[PET-OMAD-S (machine-learned potential)] Cs2Hg2S3 (space group C2/m): wavenumber of the lowest-lying optical phonon at the Brillouin zone centre (negative if imaginary) = -32.83 cm^-1
[DFT-HSE06] TiFeN (space group P4/nmm), spins up-down-up-down: magnetic moment = 0.00 μB per atom
[DFT-HSE06] Sn2CuNiPd4 (space group Pmmm), +1.5% shear, axes [010] and [001]: near-Fermi-level density of states (DOS, window half-width ≈ 0.2 eV) = 0.300 states/eV per atom, strain energy = 0.698 meV atom⁻¹, shear stress τ = 1.016 GPa
[DFT-r2SCAN] Cd2SeTe (space group P3m1): arithmetic mean of the Voigt and Reuss shear moduli = 14.11 GPa, Hill Young's modulus E_H = 38.25 GPa, structural energy difference relative to the Pmn21 form = 9.90 meV atom⁻¹, VRH Poisson's ratio = 0.355, longitudinal wave speed c_L in a polycrystal = 3.352 km s⁻¹
[SevenNet-0 (machine-learned potential)] SnSi2O6 (space group C222), C222-type order, 67% pairs of dissimilar atoms: volume = 16.6 Å³ per atom
[DFT-PBEsol] TiZr3Mg4O12 (space group P4/mmm), under 2 GPa pressure: hole effective mass (harmonic mean over directions) = 1.645 m_0
[r2SCAN+rVV10] GaCd5Mn2 (space group Pbam): magnetic moment = 0.94 μB per atom
[DFT (LDA)] Al3Co5 (space group Cmmm): magnetic moment = 0.42 μB per atom
[PET-OMAD-S (machine-learned potential)] wurtzite-derived BeSiN2, ε_biax = +0.75% in the (001) plane: strain energy = 1.642 meV atom⁻¹, direction-averaged in-plane stress σ_ip (positive for tension) = 4.168 GPa
[DFT-r2SCAN] TcMgF6 (space group R-3), under 5 GPa pressure: volumetric strain = -12.47 %
[DFT-HSE06] Ni7AuAl4 (space group Pm): calculated E_gap = 0.00 eV
[rev-vdW-DF2] VMo3S8 (space group P-6m2): volume = 17.6 Å³ per atom
[rMGGAC] Co7Pt (space group Fm-3m), +2% biaxial strain in the (001) plane (remark: doubtful: the cells may be in different spin or electronic states, so their differences needn't come from the stated change): near-Fermi-level density of states (DOS, window half-width ≈ 0.2 eV) = 0.572 states/eV per atom, spin polarization P close to the Fermi level = -55.32 %, max. atomic spin moment m_s = 2.025 Bohr magnetons
[DFT-r2SCAN] Ta2Sr2O7 (space group Cmc21), (001) in-plane biaxial strain of +3%, no out-of-plane cell relaxation: electron band mass = 0.81 m_0
[DFT-r2SCAN] HfSe3 (space group P21/m), ε_biax = -1% in the (001) plane: calculated E_gap = 0.36 eV; vs expt.: unstrained HfSe3 (ZrSe3 type, P21/m): optical gap = 1.02 eV (diffuse reflectance spectroscopy)
[HSE06+BSE] C3H6N8 (space group P-1), at 1.5 GPa: lowest direct exciton binding energy = 1.067 eV, lowest optically allowed excitonic transition energy = 4.199 eV, RI at 589 nm (incl. excitons) = 1.957
[DFT-PBEsol] LaTaO4 (space group Pbca): calculated E_gap = 2.61 eV
[DFT-HSE06] TaGdS4 (space group C2/c): magnetic moment = 1.17 μB per atom
[DFT-HSE06] Al4Ga3InN8 (space group P3m1), +0.75% uniaxial strain parallel to [0001]: calculated E_gap = 2.54 eV
[SevenNet-l3i5 (machine-learned potential)] Au6Mn5 (space group Immm), at 8 GPa (remark: doubtful: it relaxed to a cell whose proportions differ from the given one's by over 8%): volume = 16.5 Å³ per atom
[DFT-HSE06] Sr2AuO2I (space group R-3m): calculated lowest direct bandgap = 3.750 eV
[DFT-PBEsol] In5Sb3S (space group P63/mcm): calculated E_gap = 0.00 eV
[r2SCAN+D3(BJ)] 1T-TiS2 (space group P-3m1): volume = 19.0 Å³ per atom; vs expt.: volume = 19.14 Å³/atom (diffraction)
[DFT-r2SCAN] ZnAgCr4O8 (space group F-43m): near-Fermi-level density of states (DOS, window half-width ≈ 0.4 eV) = 0.315 states/eV per atom, spin polarization P close to the Fermi level = 99.58 %, arithmetic mean of the Voigt and Reuss shear moduli = 46.78 GPa, Hill Young's modulus E_H = 129.7 GPa, elastic stiffness c11 = 224.2 GPa, elastic stiffness c12 = 172.4 GPa
[DFT (LDA)] ZrTeClI (space group R3m): hole effective mass (harmonic mean over directions) = 0.796 m_0
[DFT-HSE06] CuCo2Ca2 (space group Immm): calculated E_gap = 0.00 eV
[DFT-r2SCAN] ZnNaK2F6 (space group I4/m) (remark: doubtful): near-Fermi-level density of states (DOS, window half-width ≈ 0.2 eV) = 0.842 states/eV per atom, arithmetic mean of the Voigt and Reuss shear moduli = 22.91 GPa, Hill Young's modulus E_H = 59.64 GPa, elastic stiffness c11 = 79.27 GPa, elastic stiffness c12 = 40.91 GPa, elastic stiffness c13 = 30.24 GPa
[PBEsol+DMFT] FeCo4Pt (space group P6/mmm), +4.5% shear strain between [0001] and [11-20]: max. long-lived d moment (PM state) = 2.373 Bohr magnetons, highest instantaneous on-site magnetic moment of the d electrons = 2.681 Bohr magnetons
[DFT-PBEsol] HfCo2NiO6 (space group R3) (remark: doubtful): magnetic moment = 0.20 μB per atom
[DFT-HSE06] Al4AgCo3 (space group P4/mmm), under 1.5 GPa pressure: calculated E_gap = 0.00 eV
[DFT-HSE06] TiCuInCl6 (space group P312), ε_biax = -1.5% in the (0001) plane: calculated E_gap = 1.37 eV
[MACE-MPA-0 (machine-learned potential)] Pd2PtCo (space group I-4m2): arithmetic mean of the Voigt and Reuss shear moduli = 70.56 GPa, Hill Young's modulus E_H = 188.3 GPa, elastic stiffness c11 = 241.7 GPa, elastic stiffness c12 = 168.9 GPa, elastic stiffness c13 = 158.3 GPa, elastic stiffness c33 = 246.9 GPa